When cubic ZrRuFeSn (#216) (+1.6% uniaxial strain parallel to [110]) is calculated with rMS-RPBEl, the volume is 16.0 Å³/atom. We ran DFT-r2SCAN on double perovskite strontium aluminum tantalate and found that its volume is 11.8 Å³/atom. We ran DFT-r2SCAN on monoclinic In2Ga2AsP2Sb (#3) (-2% isotropic strain within the (100) plane) and found that its volume is 25.1 Å³/atom. We ran SevenNet-l3i5 (machine-learned potential) on tetragonal MnCo2InGa2 (#139) and found that its volume is 14.0 Å³/atom. When Ga5P4Sb (Imm2) is calculated with PET-MAD-S 1.6 (machine-learned potential), the volume is 21.7 Å³/atom. When orthorhombic VWCuPt (#47) is calculated with DFT-r2SCAN, the volume is 13.8 Å³/atom. When rhombohedral Ag2ZrCl6 (#148) (+1% isotropic strain within the (0001) plane) is calculated with HSE06+D3(BJ), the volume is 24.2 Å³/atom. We ran revTPSS on orthorhombic GeSi2 (#74) (+0.5% uniaxial strain parallel to [010]) and found that its volume is 21.1 Å³/atom. We ran DFT-r2SCAN on ZrIrSb (F-43m) and found that its volume is 21.2 Å³/atom. We ran r²SCAN+rVV10 on orthorhombic V2Co (#69) and found that its volume is 11.9 Å³/atom. In the lab, unstrained Ca3SiO (Pnma) shows a volume of 20.98 Å³/atom (diffraction). When orthorhombic Ca3SiO (#74) (-3.6% uniaxial strain parallel to [010]) is calculated with DFT-r2SCAN, the volume is 20.3 Å³/atom. We ran DFT-r2SCAN on rhombohedral ordered GaTe0.5S0.5 (#160) and found that its volume is 22.1 Å³/atom. Experimentally, unstrained CuGaO2 (R-3m) has a volume of 11.32 Å³/atom (diffraction). We ran DFT-PBEsol on 3R-copper gallium oxide (-0.8% uniaxial strain parallel to [0001]) and found that its volume is 10.9 Å³/atom. We ran vdW-DF3-opt2 on Nb2W5 (R-3m) (+1% biaxial strain in the (0001) plane) and found that its volume is 16.5 Å³/atom. When cubic Sc3FeO (#221) (-1.5% isotropic strain within the (111) plane) is calculated with SOGGA11, the volume is 16.5 Å³/atom. When hexagonal CsAgS (#194) is calculated with PET-OMAD-S (machine-learned potential), the volume is 28.0 Å³/atom.